DFT results

formula, symmetry, case, method, remark, result, lab value
KNaTaNbO6, "Pmmm, #47", "Ti replacing Nb, 1 of 4 replaced", PBEsol, -, calculated largest spacing between adjacent energy levels near the Fermi level 1.806 eV; calculated energy gap between occupied and unoccupied states 0.000 eV, -
2H-WTe2, -, -, SCAN, -, calculated largest spacing between adjacent energy levels near the Fermi level 0.851 eV; calculated energy gap between occupied and unoccupied states 0.851 eV, "WTe2 (1T' monolayer, Pmn21): band gap = 0.06 eV (monolayer, film, ARPES)"
HfGe2SiO8, P2, "neutral Ge vacancy (site 1 of 2), 24-atom cell", HSE03, -, calculated largest spacing between adjacent energy levels near the Fermi level 3.177 eV; calculated energy gap between occupied and unoccupied states 0.576 eV; total spin magnetic moment of the cell 4 μ_B; maximum local spin moment 0.687 μ_B, -
HfSi2N4, "Pm, #6", "neutral N vacancy (site 8 of 8), simulation box of 28 atoms", PBE, doubtful, calculated largest spacing between adjacent energy levels near the Fermi level 0.932 eV, -